First-principles data

In the lab, NaScO2 (R-3m) shows a volume of 11.77 Å³/atom (diffraction). With MACE-MPA-0+D3(BJ) (machine-learned potential), we obtain for NaScO2 in I41/amd, #141 a V/N of 11.3 A^3/atom.
In the lab, Co (Fm-3m) shows a volume of 11.13 Å³/atom (291 K, diffraction). Calculations on Co in Fm-3m with SevenNet-0 (machine-learned potential) yield a V/N of 10.9 A^3/atom.
Calculations on Si2CGe in P3m1, #156 with PET-MAD-S 1.6 (machine-learned potential) yield a V/N of 15.1 A^3/atom.
Calculations on BVC2 in P63mc with PBE yield a V/N of 9.0 A^3/atom.
Calculations on Pb2Si3 in Cm, #8 with PET-MAD-S 1.6 (machine-learned potential) yield a V/N of 27.8 A^3/atom.
With r2SCAN, we obtain for ZrNbCu2 in Amm2, #38 a V/N of 16.1 A^3/atom.
Experimentally, CoFe (Pm-3m) has a volume of 11.66 Å³/atom (diffraction). With MEAM (force field), we obtain for CoFe in Cmmm, #65 a V/N of 11.4 A^3/atom.
Calculations on YFeNi4Se8 in F-43m, #216 (at a pressure of 6 GPa) with PBE yield a V/N of 19.2 A^3/atom.